Simulation summary

According to PET-OMAD-S (machine-learned potential), In$_2$Ga$_5$P$_7$ (R3m) has a bulk modulus of 73 GPa.
According to PBEsol, TiTa4Mo (C2/m) (+1.5% uniaxial strain along [100], other dimensions held) has a density of states within about 0.2 eV of the Fermi level of 1.334 states/eV per atom, an energy relative to the unstrained cell of 3.485 meV/atom and a uniaxial stress, positive in tension of 4.169 GPa.
At the r2SCAN level, Ca$_2$WO$_5$ (C2) shows a lattice constant a of 10.57 Å, a lattice constant b of 4.235 Å, a lattice constant c of 6.498 Å, a density of 4.752 g/cm³, a mean distance to the nearest neighbour of 1.959 Å and a β of the conventional cell of 124.3 °.
According to PBEsol, A15 V3Si (Pm-3n) (-2% uniaxial strain along [110]) has a volume of 12.5 Å³ per atom. Measurements on unstrained V3Si (Pm-3n) find a volume of 13.30 Å³/atom (diffraction).